[r2SCAN+SOC] KV2S2O (P4/mmm): density of states within about 0.4 eV of the Fermi level = 0.296 states/eV per atom, largest spin moment on one atom = 1.985 μB, largest orbital moment on one atom, in size = 0.014 μB
[r²SCAN] Y3GaSe2 (Immm, orthorhombic): density of states within about 0.4 eV of the Fermi level = 0.241 states/eV per atom
[GGA-PBEsol] MnCo2Al2Ga2 (P-4m2, tetragonal): density of states within about 0.4 eV of the Fermi level = 0.642 states/eV per atom, spin polarisation near the Fermi level = -25.11 %, largest spin moment on one atom = 1.807 μB
[GGA-PBEsol] Nb4WMo3 (I4/mmm, tetragonal), I4/mmm atomic arrangement with 42% mixed pairs: density of states within about 0.4 eV of the Fermi level = 0.677 states/eV per atom, energy relative to the P4/mmm order = 0.992 meV/atom
[r²SCAN] Cr3PtAu4 (P2/m): density of states within about 0.4 eV of the Fermi level = 0.522 states/eV per atom, largest spin moment on one atom = 3.830 μB
[r²SCAN] Pb5Si10C (P3m1, trigonal): density of states within about 0.4 eV of the Fermi level = 0.222 states/eV per atom
[HSE03] Hf4GaO8 (F-43m, cubic), -1.5% biaxial strain in (001), no Poisson relaxation: density of states within about 0.4 eV of the Fermi level = 0.205 states/eV per atom, energy relative to the unstrained cell = 5.483 meV/atom, mean in-plane stress, positive in tension = -3.966 GPa
[r²SCAN] Zr9Pd11 (I4/m, tetragonal), P = 8 GPa: density of states within about 0.4 eV of the Fermi level = 0.764 states/eV per atom
[r2SCAN+rVV10] TiNiAl4 (P-1, triclinic): density of states within about 0.4 eV of the Fermi level = 0.481 states/eV per atom
[mTASK] MnCu14Sn (P4/mmm, tetragonal): density of states within about 0.4 eV of the Fermi level = 0.262 states/eV per atom, spin polarisation near the Fermi level = 0.34 %, largest spin moment on one atom = 4.358 μB
[rMS-RPBEl] Ni7PtAl4 (Pm, monoclinic): density of states within about 0.4 eV of the Fermi level = 0.591 states/eV per atom
[r²SCAN] ZrMoSn2S8 (C2/m, monoclinic): density of states within about 0.4 eV of the Fermi level = 0.431 states/eV per atom
[rev-vdW-DF2] NbW3S7Se (P3m1), -0.75% biaxial strain in the (0001) plane: density of states within about 0.4 eV of the Fermi level = 0.221 states/eV per atom, energy relative to the unstrained cell = 2.032 meV/atom, mean in-plane stress, positive in tension = -2.134 GPa
[GGA-PBEsol] Sc4CSeS2 (Imma, orthorhombic), Imma atomic arrangement with 62% mixed pairs: density of states within about 0.4 eV of the Fermi level = 0.330 states/eV per atom, shear modulus (Hill average) = 74.59 GPa, Young's modulus (Hill average) = 182.8 GPa, energy relative to the Cmmm order = 73.50 meV/atom, Poisson's ratio (Hill average) = 0.225, longitudinal speed of sound in a polycrystal = 7.101 km/s
[r²SCAN] La2CuP2O (C2/m), -1.5% biaxial strain in the (001) plane: density of states within about 0.4 eV of the Fermi level = 0.116 states/eV per atom, energy relative to the unstrained cell = 6.441 meV/atom, mean in-plane stress, positive in tension = -3.325 GPa
[r²SCAN] TiW2Mo3Co7 (R3m, rhombohedral): density of states within about 0.4 eV of the Fermi level = 1.073 states/eV per atom, spin polarisation near the Fermi level = -21.39 %, largest spin moment on one atom = 1.772 μB
[r2SCAN+rVV10] VSn2PtS8 (P2/m, monoclinic), uniaxially strained by -1.2% along [100]: density of states within about 0.4 eV of the Fermi level = 0.277 states/eV per atom, spin polarisation near the Fermi level = 55.07 %, largest spin moment on one atom = 1.276 μB, energy relative to the unstrained cell = 1.161 meV/atom, uniaxial stress, positive in tension = -1.454 GPa
[r²SCAN] Cu2Al9 (P21/c, monoclinic), shear strain of +6.75% between the [010] and [100] directions: density of states within about 0.4 eV of the Fermi level = 0.323 states/eV per atom, shear stress = 2.494 GPa
[r²SCAN] PdNi5 (C2/m, monoclinic), FM state: density of states within about 0.4 eV of the Fermi level = 1.157 states/eV per atom, spin polarisation near the Fermi level = -75.64 %, largest spin moment on one atom = 0.790 μB
[TPSS] Ti2SiMoC4 (P3m1, trigonal): density of states within about 0.4 eV of the Fermi level = 0.389 states/eV per atom
[WC] Ga4Al2N3AsP2 (R3): density of states within about 0.4 eV of the Fermi level = 0.083 states/eV per atom
[HSE] Pt2CoPdNi4Si4 (Amm2): density of states within about 0.4 eV of the Fermi level = 0.212 states/eV per atom
[r²SCAN] Au8Ba2Bi3As (Pm): density of states within about 0.4 eV of the Fermi level = 0.264 states/eV per atom
[HSE] Ba2SrY3Ag3Sn3 (Imm2, orthorhombic), under biaxial strain of -2% in the (100) plane: density of states within about 0.4 eV of the Fermi level = 0.416 states/eV per atom, energy relative to the unstrained cell = 5.513 meV/atom, mean in-plane stress, positive in tension = -1.579 GPa
[TASK] La3Zr3Pd8 (R3, rhombohedral): density of states within about 0.4 eV of the Fermi level = 0.574 states/eV per atom
[r2SCAN+rVV10] Re2Pt2Se5Te3 (P3m1, trigonal): density of states within about 0.4 eV of the Fermi level = 0.379 states/eV per atom, spin polarisation near the Fermi level = -3.38 %
[DFT-LDA] VPt4 (C2/m, monoclinic): density of states within about 0.4 eV of the Fermi level = 1.136 states/eV per atom
[rev-vdW-DF2] SnTe2 (P21/c): density of states within about 0.4 eV of the Fermi level = 0.284 states/eV per atom
[vdW-DF2] dicobalt boride (Fddd, orthorhombic), ↑↓↑↓ spin stacking of (100) planes: density of states within about 0.4 eV of the Fermi level = 1.202 states/eV per atom, largest spin moment on one atom = 1.078 μB; vs experiment: Co2B (tetragonal CuAl2-type, I4/mcm): ordered moment = 0.8 μB (for Co)
[AM05] Mn2AlGaGe2 (Imma, orthorhombic), spin-unpolarized: density of states within about 0.4 eV of the Fermi level = 1.002 states/eV per atom
[DFT-LDA] Cu2Cr3NbS8 (R-3m, rhombohedral): density of states within about 0.4 eV of the Fermi level = 0.427 states/eV per atom, spin polarisation near the Fermi level = 29.96 %, largest spin moment on one atom = 2.685 μB
[MS-B86bl] Sc4Bi3Se (Pm-3m, cubic), Immm atomic arrangement with 50% mixed pairs: density of states within about 0.4 eV of the Fermi level = 0.378 states/eV per atom